First-principles data

When L11 NiCu is calculated with DFT-PBEsol, the average volume per atom is 11 A^3/atom. We ran DFT (LDA) on ordered Ga0.5Al0.5As0.25P0.75 (space group Pm) and found that its average volume per atom is 21 A^3/atom. When ordered Mg0.5Cd0.5Te (space group I-42d) is calculated with PBE+D3, the average volume per atom is 34 A^3/atom. When ordered Ga0.75Al0.25As0.5P0.25Sb0.25 (space group Pm) is calculated with GFN1-xTB (tight binding), the average volume per atom is 24 A^3/atom. When zinc-blende ZnTe is calculated with PBE+D4, the average volume per atom is 28 A^3/atom. In the lab, it shows a volume of 28.22 Å³/atom (diffraction). We ran DFT-PBEsol on HfTaB4 (space group Immm) and found that its average volume per atom is 9 A^3/atom. When ordered AlAs0.125P0.375Sb0.5 (space group I-4m2) is calculated with DFT-PBEsol, the average volume per atom is 25 A^3/atom. When ordered PbTe0.75S0.25 (space group Pm-3m) is calculated with DFT-r2SCAN, the average volume per atom is 33 A^3/atom. We ran PET-OMat-S+D3(BJ) (machine-learned potential) on Sb4SeTe5 (space group Cm) and found that its average volume per atom is 31 A^3/atom. We ran DFT-PBEsol on L12 Cu3Pt and found that its average volume per atom is 12 A^3/atom. When zinc-blende InP (space group F-43m) is calculated with DFT-PBE, the average volume per atom is 26 A^3/atom. As measured, it has a volume of 25.41 Å³/atom (diffraction). We ran revTPSS on NaSnBi2 (space group P4/mmm) and found that its average volume per atom is 28 A^3/atom.